According to PBEsol, AlInSb2(11-20) (No. 156) (d_slab = 6.7 Å) has an ionization potential of 5.0 eV.

According to r²SCAN+rVV10, LiNiOS(11-20) (No. 156) (d_slab = 6.0 Å) has an ionization potential of 5.2 eV.

At the HSE06 level, chalcopyrite Sb2SnZn(110) (d_slab = 6.8 Å) shows an ionization potential of 4.9 eV.

According to PBE, rutile HfO2(001) (d_slab = 8.1 Å) has an ionization potential of 5.2 eV.

According to r2SCAN, wurtzite BN(10-10) (d_slab = 6.6 Å) has an ionization potential of 5.9 eV.

According to PBE, MnSi2V(100) (No. 4) (d_slab = 4.6 Å) has an ionization potential of 4.4 eV.

At the PBE level, AlN3ScY(11-20) (No. 156) (d_slab = 6.4 Å) shows an ionization potential of 3.1 eV.

According to PBEsol, AlGaN2(010) (No. 26) (d_slab = 11.0 Å) has an ionization potential of 5.8 eV.

At the PBE level, a two-dimensional crystal of BrHf2IN2 (remark: doubtful) shows an ionization potential of 5.4 eV.

At the PBE0@PBE level, a two-dimensional crystal of In2SSe (No. 160) (3-layer slab) (remark: doubtful) shows an ionization potential of 6.1 eV.

At the PBE level, GeSi3(11-20) (No. 160) (15.5 Å film with H-terminated surfaces) shows an ionization potential of 4.5 eV.

At the r2SCAN level, a (010) surface slab of AsCd (~8 Å thick, outermost As replaced by Bi) shows an ionization potential of 4.2 eV.

At the HSE06 level, GeSi2Sn(11-20) (No. 156) (4.1 Å film with H-terminated surfaces) shows an ionization potential of 5.9 eV.

At the HSE06 level, hexagonal diamond Si(0001) (No. 194) (9.5 Å film with H-terminated surfaces) shows an ionization potential of 5.0 eV.

At the HSE06@PBE level, a (010) surface slab of N2OSi2 (~8 Å thick, outermost N replaced by As) shows an ionization potential of 5.3 eV.

According to PBE, Ge4SSeTe2(010) (No. 8) (d_slab = 4.0 Å) has an ionization potential of 4.5 eV.

According to PBE, MgO5Zn4(100) (No. 82) (d_slab = 10.8 Å) has an ionization potential of 5.8 eV.

At the LDA level, a sheet of Bi2Te3 (R-3m) (3 layers) shows an ionization potential of 5.0 eV. In experiments on Bi2Te3 (R-3m), the ionisation energy is 5.3 eV (photoemission threshold).

At the r2SCAN level, CdTe2Zn(11-20) (No. 160) (d_slab = 9.0 Å) shows an ionization potential of 5.6 eV.

At the PBEsol level, Al3Ga2PSb4(11-20) (No. 160) (d_slab = 6.4 Å) shows an ionization potential of 4.9 eV.

According to LDA, MgTe3Zn2(11-20) (No. 156) (d_slab = 8.7 Å) has an ionization potential of 5.6 eV.

According to rev-vdW-DF2, a sheet of ZrSSe (P3m1) (2 layers) (remark: doubtful) has an ionization potential of 5.9 eV.

According to PBE+D3, cinnabar CdTe(10-10) (No. 152) (d_slab = 9.1 Å) has an ionization potential of 4.9 eV. As measured, CdTe (F-43m) has an ionisation energy of 5.9 eV (photoemission threshold).

According to PBE, Mg2STe2Zn(11-20) (No. 156) (d_slab = 6.5 Å) has an ionization potential of 5.7 eV.

According to PBE+D3(BJ), a two-dimensional crystal of OTl2 (No. 166) (2-layer slab) has an ionization potential of 4.7 eV.

According to rev-vdW-DF2, a two-dimensional crystal of GeSb4SnTe8 (No. 12) (2-layer slab) has an ionization potential of 4.8 eV.

According to HSE03, a two-dimensional crystal of SSeSn (No. 156) (5-layer slab) (remark: doubtful) has an ionization potential of 6.7 eV.

At the PBEsol level, zinc blende AsGa(110) (No. 216) (d_slab = 8.0 Å) shows an ionization potential of 5.0 eV. When the (110) surface of AsGa (F-43m) is measured, the ionisation energy is 5.56 eV ((110) face).

At the r2SCAN level, Al2Ga2InSb5(11-20) (No. 160) (d_slab = 4.4 Å) shows an ionization potential of 5.2 eV.

According to PBEsol, a (110) surface slab of InP (~8 Å thick, outermost P replaced by N) has an ionization potential of 4.9 eV.

At the PBEsol level, a two-dimensional crystal of BrCrO shows an ionization potential of 5.1 eV.

At the optB88-vdW level, InN3ScY(010) (No. 44) (d_slab = 9.4 Å) shows an ionization potential of 4.2 eV.